Formula & Space group & Method & Calculated E_gap [eV] & lab value \\
\hline
MgTe & F-43m & PBE+SOC & 2.06 & band gap = 3.6 eV \\